Within r2SCANh, Cs2MgSn3Se8 (P212121) is found to have a computed direct gap E_g^dir of 2.40 eV. Experimentally, it has a band gap of 1.92 eV (orthorhombic). monoclinic KSi2P3 (C2/c) was studied in PBE, where its computed direct gap E_g^dir equals 1.12 eV. Within HISS, cubic perovskite potassium tantalate (structure from r2SCAN relaxation) is found to have a computed direct gap E_g^dir of 5.02 eV. In experiments on it, the smallest direct gap is 4.15 eV (295 K, spectroscopic ellipsometry). Within HSEsol, alpha-quartz germanium dioxide is found to have a computed direct gap E_g^dir of 5.63 eV. As measured, GeO2 (P3121) has a band gap of 6.6 eV (hexagonal, quartz type). T′-neodymium cuprate was studied in r2SCAN (remark: 4f levels left out), where its computed direct gap E_g^dir equals 0.80 eV. aragonite-type strontium carbonate was studied in r2SCAN0, where its computed direct gap E_g^dir equals 7.70 eV. Within BLYP, neodymium aluminate perovskite (R-3c) (remark: 4f levels left out) is found to have a computed direct gap E_g^dir of 4.48 eV. Within r2SCANh, zinc-blende copper(I) chloride (F-43m) is found to have a computed direct gap E_g^dir of 1.90 eV. Experimentally, CuCl (F-43m) has a band gap of 3.4 eV (sphalerite, 4.2 K, direct). rhombohedral K3B6O10Cl (KBOC) (R3m) (structure from r2SCAN relaxation) was studied in HISS, where its computed direct gap E_g^dir equals 7.68 eV. Within r2SCAN0, orthorhombic Tl3PS4 (thallium tetrathiophosphate) (Pnma) (geometry optimized at the r²SCAN+rVV10 level) is found to have a computed direct gap E_g^dir of 3.50 eV. In experiments on Tl3PS4 (Pnma), the band gap is 2.2 eV (from P K emission and absorption edges, error 0.3 eV, X-ray emission and absorption). Magnéli phase tetratitanium heptoxide (at the r2SCAN+U geometry) was studied in r2SCANh, where its computed direct gap E_g^dir equals 0.95 eV. Within G₀W₀@r2SCAN, c-zirconium(IV) nitride (structure from r2SCAN relaxation) is found to have a computed direct gap E_g^dir of 1.47 eV. Experiment gives it a band gap of 1.6 eV (cubic Th3P4 type, direct; spectroscopy combined with theory, soft X-ray spectroscopy). cubic calcium zirconate was studied in optB88-vdW, where its computed direct gap E_g^dir equals 3.69 eV. α-niobium dioxide (I41/a) was studied in B3LYP, where its computed direct gap E_g^dir equals 1.99 eV. Within PBEsol-1/2, tetragonal Mn3Ta2O8 (manganese tantalum oxide) (I41/a) (at the r2SCAN+U geometry) is found to have a computed direct gap E_g^dir of 2.79 eV. Within r2SCANh, monoclinic Li(H2SeO3)(HSeO3) (lithium trihydrogen selenite) (Pc) (structure from r2SCAN relaxation) is found to have a computed direct gap E_g^dir of 5.72 eV. In experiments on it, the optical gap is 4.9 eV (single crystal, 293 K, optical absorption edge). delafossite copper gallium oxide (R-3m) was studied in B3LYP, where its computed direct gap E_g^dir equals 3.90 eV. Experimentally, CuGaO2 (Pna21) has a band gap of 1.47 eV (powder, diffuse reflectance absorption edge). wurtz-stannite Cu2CdSiS4 (structure from r2SCAN relaxation) was studied in DD-RSH-CAM with spin-orbit coupling, where its computed direct gap E_g^dir equals 3.00 eV. Experimentally, it has a band gap of 2.45 eV (orthorhombic). Within HSE06, cubic cesium tin chloride (Pm-3m) is found to have a computed direct gap E_g^dir of 1.44 eV. Experimentally, it has an optical gap of 2.83 eV (at room temperature, by diffuse reflectance, on a powder). B1 rubidium chloride (geometry optimized at the r²SCAN+rVV10 level) was studied in DD-r2SCANH with spin-orbit coupling, where its computed direct gap E_g^dir equals 8.67 eV. In the lab, it shows a band gap of 8.5 eV (NaCl structure). Within LAK, K4Nb2S11 (Pca21) is found to have a computed direct gap E_g^dir of 1.75 eV. Within G₀W₀@r2SCAN+U, MnI2 (P-3m1) (on the r2SCAN+U+rVV10 structure) is found to have a computed direct gap E_g^dir of 4.58 eV. When MnI2 (P-3m1) is measured, the band gap is 4.4 eV (film, 1 layer, scanning tunnelling microscopy and spectroscopy). RbTiO(PO4) (Pna21) was studied in B3LYP, where its computed direct gap E_g^dir equals 5.10 eV. Experiment gives RbTiO(PO4) (Pna21) an optical gap of 3.35 eV (along b, polarized transmission). orthorhombic Cs3Cu2I5 (cesium copper iodide) (Pnma) was studied in r2SCANh, where its computed direct gap E_g^dir equals 3.66 eV. In experiments on it, the optical gap is 4.1 eV (300 K, lowest peak of the photoluminescence excitation spectrum). monoclinic Li2SO4·H2O (P21) was studied in B3LYP, where its computed direct gap E_g^dir equals 7.74 eV. trigonal tellurium (geometry optimized at the r²SCAN+rVV10 level) was studied in G₀W₀@r2SCAN, where its computed direct gap E_g^dir equals 0.54 eV. Experimentally, it has a band gap of 0.33 eV. Within PBE0, trirutile magnesium tantalate is found to have a computed direct gap E_g^dir of 5.26 eV. Experimentally, it has a band gap of 4.28 eV (absorption edge in optical transmission). SmScO3 (Pnma) (on the r2SCAN structure) was studied in HISS (remark: 4f levels left out), where its computed direct gap E_g^dir equals 7.16 eV. When SmScO3 (Pnma) is measured, the band gap is 5.55 eV (film, ellipsometry). CaTa4O11 (P6322) was studied in optB86b-vdW, where its computed direct gap E_g^dir equals 3.69 eV. When it is measured, the band gap is 4.4 eV (powder). rock-salt calcium oxide (Fm-3m) (structure from r2SCAN relaxation) was studied in DD-RSH-CAM, where its computed direct gap E_g^dir equals 7.50 eV. When it is measured, the smallest direct gap is 6.88 eV (NaCl type, single crystal, 2 K, direct gap at X point). MgAl2O4 spinel (Fd-3m) was studied in HSE06, where its computed direct gap E_g^dir equals 7.20 eV. Within r2SCAN0, orthorhombic holmium cobaltite (remark: 4f levels left out) is found to have a computed direct gap E_g^dir of 4.63 eV.